Calculated properties

tetragonal AuO in I4_1/a by r2SCAN meta-GGA => computed Eg 0.52 eV
orthorhombic BaPtAs2 in Cmcm by HSE06 hybrid DFT => computed Eg 0.00 eV
trigonal LaScCN2O2 in P3m1 by DFT (PBEsol) => computed Eg 3.30 eV
AgLiIn2Se4 in I-4 by DD-r2SCANH => computed Eg 2.14 eV
tetragonal Ba2GeO4 in I4/mmm, same cell size and shape as Ba2SnO4 by GW (G₀W₀@r2SCAN) => computed Eg 3.88 eV
Au2ZnSiTe4 in I-4 by HSE06 hybrid DFT => computed Eg 0.65 eV
monoclinic LuTaO4 in P2/c by DFT (PBEsol) => computed Eg 4.05 eV
SiGe9 in I-4m2, +1.6% uniaxial strain along [110], other dimensions held by DFT-LDA => computed Eg 0.32 eV
BaSrSe2O8 in R-3 by r2SCAN+D3(BJ) => computed Eg 4.82 eV
tetragonal Al4NSb3 in I-42m by r2SCAN meta-GGA => computed Eg 0.38 eV
tetragonal Cs2KMoBr4F2 in I4/mmm by HSEsol => computed Eg 2.82 eV
orthorhombic BaEuRu2Ir2Ge4 in C222 by HISS => computed Eg 0.00 eV
tetragonal ZrCdAg2 in I-4m2 by HSE12s => computed Eg 0.00 eV
cubic RhAsSe in P2_13 by DD-RSH-CAM => computed Eg 1.44 eV
cubic In8Bi7P in F-43m by DFT (PBEsol) => computed Eg 0.00 eV
CuBiTe in Pmn21 by DFT (PBEsol) => computed Eg 0.00 eV
TiV2Sb in Ama2 by r2SCAN meta-GGA => computed Eg 0.00 eV
wurtzite CdTe in P63mc by WC => computed Eg 0.69 eV; vs measured: CdTe (P63mc): band gap 1.47 eV (film, UV-Vis absorption)
cubic Ba2HfFeO6 in Fm-3m by optB86b-vdW+SOC => computed Eg 0.00 eV
KF in Fm-3m by HSEsol => computed Eg 8.01 eV; vs measured: band gap 10.8 eV (rock salt, mostly low-temperature values)
monoclinic CsCuTe in P2_1/m by HSE06 hybrid DFT => computed Eg 2.55 eV
SrCa2Al in P4/mmm by HSE06 hybrid DFT => computed Eg 0.00 eV
TaN2F4 in P-1, -3% uniaxial strain along [001] by HSE12s => computed Eg 0.00 eV
monoclinic CaMgYWO6 in Cm by DFT-LDA => computed Eg 0.00 eV
TaZnGaMg in I-4m2, on the lattice of TaZnGaAl by DFT (PBEsol) => computed Eg 0.00 eV
ilmenite-type ZnSiO3 in R-3, under 5 GPa by HSE06 hybrid DFT => computed Eg 6.23 eV
trigonal RbKAg2Te2 in P-3m1 by B1WC => computed Eg 1.40 eV
SrCdZn2Sn in Imm2 by r2SCAN meta-GGA => computed Eg 0.00 eV
trigonal RbHgBiF6 in P312 by r2SCAN meta-GGA => computed Eg 3.85 eV
tetragonal AlBN2 in P-4m2, under 4 GPa by DD-RSH-CAM => computed Eg 4.76 eV
C49-TiSi2, uniaxial strain ε = +3% along [001] by PBEsol+DMFT => computed Eg 0.00 eV; vs measured: unstrained TiSi2 (C49, Cmcm): band gap 0 eV (metallic, no gap)
rhombohedral SrCdAsI in R-3m by rVV10 => computed Eg 0.50 eV